At the DFT-PBEsol level, BaCoF4 (Cmc21) shows a heat of formation of -2.77 eV atom⁻¹.

At the BEEF-vdW level, LiOH (P4/nmm) shows a volume per atom of 10.1 A^3/atom. Experiment gives it a volume of 9.08 Å³/atom (diffraction).